DFT results

At the hybrid DFT (HSE06) level, ZnMgO₂ [P3m1, No. 156] (+3% biaxial strain in the (0001) plane, other dimensions held) shows a calculated smallest direct gap of 3.234 eV. As measured, ZnMgO2 (alloy, P63mc) has a band gap of 4.5 eV (film).

At the PET-OMat-S (machine-learned potential) level, Na2O [Fm-3m] (+0.8% biaxial strain in the (110) plane) shows an energy relative to the unstrained cell of 0.544 meV/atom and a mean in-plane stress, positive in tension of 0.722 GPa.

At the GFN1-xTB (tight binding) level, GeSi₅ [Cm, No. 8] (+2.4% biaxial strain in the (001) plane, other dimensions held) shows an energy relative to the unstrained cell of 14.10 meV/atom and a mean in-plane stress, positive in tension of 3.602 GPa.

At the DFT (PBE) level, Ni₃Fe₃Si₂ [Pmmm, No. 47] (+2% biaxial strain in the (100) plane, other dimensions held) shows a calculated band gap of 0.0 eV.

According to SevenNet-0 (machine-learned potential), TiSiP2O [Cc] has a shear modulus (Hill average) of 14.33 GPa, a Young's modulus (Hill average) of 37.43 GPa, a highest zone-centre vibration of the computed cell of 743.9 cm⁻¹, a Poisson's ratio (Hill average) of 0.306, a longitudinal speed of sound in a polycrystal of 4.324 km/s and a transverse speed of sound in a polycrystal of 2.285 km/s.

According to PET-OMat-S (machine-learned potential), Ga₂In₂PSb₃ [Amm2, No. 38] (+2.4% biaxial strain in the (001) plane) has an energy relative to the unstrained cell of 6.820 meV/atom and a mean in-plane stress, positive in tension of 1.444 GPa.

According to PET-OMAD-S (machine-learned potential), ScAl3N4 [Cm] (Cm order with 46% unlike pairs) has a volume of 11 Å³ per atom.

According to PET-OMat-S (machine-learned potential), Ruddlesden-Popper strontium orthotitanate [I4/mmm, No. 139] (+1% biaxial strain in the (110) plane) has a volume of 14 Å³ per atom. In the lab, unstrained Sr2TiO4 (I4/mmm) shows a volume of 13.58 Å³/atom (diffraction).

At the DFT (PBE) level, GeHf₂O₆ [C222, No. 21] (+2% biaxial strain in the (100) plane) shows a longest distance from Ge to its first shell of neighbours of 1.776 Å and a strain normal to the (100) plane of -2.762 %.

According to DFT-LDA, FeInLi₂O₄ [I-4m2, No. 119] has a volume of 9 Å³ per atom.

At the PW91 level, SnSi₄C₅ [R3m, No. 160] shows a hole mass (harmonic mean over directions) of 0.606 m_e.

At the PET-MAD-S 1.6 (machine-learned potential) level, NbTaN₂ [P3m1, No. 156] (-2% uniaxial strain along [11-20]) shows an energy relative to the unstrained cell of 5.824 meV/atom and a uniaxial stress, positive in tension of -9.015 GPa.